First-principles data

compound & symmetry & case & method & remark & result & measured \\
\hline
CeRu4Sn6 & I-42m & - & HSE06 & - & energy of formation -0.47 eV per atom & - \\
zinc-blende beryllium polonide & - & - & HSE06 & - & computed smallest direct gap 2.542 eV; hole mass (harmonic mean over directions) 0.197 m_e & - \\
calcium metavanadate & C2/m & Cr substituting for vanadium (Cr$_{V}$), 8.33% Cr & PBEsol & - & net spin moment of the cell 1 μB; largest spin moment on one atom 0.737 μB & - \\
SrMg$_{2}$PtGa & I4mm & (100) surface plane, 8.7 Å film & MVS & - & computed band gap 0.00 eV & - \\
LaAg$_{4}$Si$_{2}$ & P2/m & - & r2SCAN & - & volume 19.1 Å³ per atom & - \\
In$_{3}$Sn & Pm$\bar{3}$m & (111) surface plane, 13.6 Å film & HSE06 & doubtful: it includes the strain energy of another functional's geometry & surface energy 0.40 J/m² & - \\
ThLi$_{2}$Br$_{6}$ & P-31m & two-dimensional structure, 2-layer-thick film & MVS & - & computed smallest direct gap 4.788 eV & - \\
indium(III) antimonide & P3m1 & Sn substituting for Sb (Sn$_{Sb}$), 1 in 18 & HSE06 & doubtful & substitution energy 1.08 eV & - \\
Y$_{6}$Cu$_{6}$Te$_{2}$Se & P$\bar{6}$2m & - & r2SCAN & - & density 6.107 g/cm³; mean distance to the nearest neighbour 2.750 Å; lattice constant a 7.109 Å; lattice constant c 7.758 Å; mean distance from Te to its 6 nearest neighbours 3.150 Å; mean distance from Se to its 6 nearest neighbours 3.070 Å & - \\
Pt$_{3}$Ag & P$\bar{6}$m2 & Mg substituting for Ag (Mg$_{Ag}$), 1 in 9 & r2SCAN+SOC & doubtful: it includes the strain energy of another functional's geometry & substitution energy -1.62 eV & - \\
lanthanum disilicate & P4$_{3}$2$_{1}$2 & - & PBEsol & - & volume 13.7 Å³ per atom & La2Si2O7 (P-1): volume = 13.17 Å³/atom (diffraction) \\
Nb4CoRh3 & Fmm2 & - & r2SCAN & - & energy of formation -0.29 eV per atom & - \\